Simulation summary

Sr2PH (P3m1) by PET-OMAD-S (machine-learned potential) -> atomic volume 28.8 A^3/atom
ordered In0.5Ga0.5Se (P3m1) by PET-MAD-S 1.6+D3(BJ) (machine-learned potential) -> atomic volume 26.8 A^3/atom
ordered GaSb0.25As0.75 (P-43m) by DFT (LDA) -> atomic volume 23.6 A^3/atom
Ba2Ca2TiRuO8 (Amm2) by SevenNet-l3i5 (machine-learned potential) -> atomic volume 14.4 A^3/atom
HfMgB4 (Immm) by DFT-PBE -> atomic volume 9.8 A^3/atom
Sc2AlN3 (Immm) by DFT-r2SCAN -> atomic volume 10.4 A^3/atom
TlBiSeTe (R3m) by DFT-PBEsol -> atomic volume 31.2 A^3/atom
Y6GaBCPb (P4mm) by PET-OMAD-S (machine-learned potential) -> atomic volume 23.4 A^3/atom
ordered Sc0.5Al0.5N (Cm) by DFT (LDA) -> atomic volume 12.0 A^3/atom
ordered BaTe0.25Se0.75 (Pm-3m) by PBE+D4 -> atomic volume 37.6 A^3/atom
dhcp Au by DFT-PBEsol -> atomic volume 17.0 A^3/atom [measured: Au (Fm-3m): volume = 16.96 Å³/atom (diffraction)]
half-Heusler LiZnN by DFT-PBE -> atomic volume 10.0 A^3/atom [measured: volume = 9.67 Å³/atom (diffraction)]
KSb2 (C2/m) by DFT-r2SCAN -> atomic volume 38.9 A^3/atom
Al3GaSbAs3 (R3m) by DFT-r2SCAN -> atomic volume 24.4 A^3/atom
CdHgZn2S4 (P3m1) by DFT-PBE -> atomic volume 23.2 A^3/atom
TaGe2Sb (R3m) by DFT-PBEsol -> atomic volume 20.2 A^3/atom
beta-Sn3N4 by PET-MAD-S 1.6+D3(BJ) (machine-learned potential) -> atomic volume 16.6 A^3/atom
Zn6P3Br2Cl (P31m) by PBEsol+D3(BJ) -> atomic volume 22.1 A^3/atom
wurtzite AlN (P6_3mc) by MACE-MPA-0+D3(BJ) (machine-learned potential) -> atomic volume 10.4 A^3/atom [measured: volume = 10.43 Å³/atom (diffraction)]
In (Im-3m) by SevenNet-0 (machine-learned potential) -> atomic volume 27.8 A^3/atom [measured: In (I4/mmm): volume = 26.02 Å³/atom (diffraction)]
NiFe (P2/m) by DFT-PBE -> atomic volume 11.3 A^3/atom [measured: NiFe (P4/mmm): volume = 11.49 Å³/atom (diffraction)]
rocksalt BaO (Fm-3m) by DFT-r2SCAN -> atomic volume 21.8 A^3/atom
Si4GeC3 (P-43m) by DFT-r2SCAN -> atomic volume 12.6 A^3/atom
L12 Ag3Au (Pm-3m) by DFT-PBEsol -> atomic volume 16.7 A^3/atom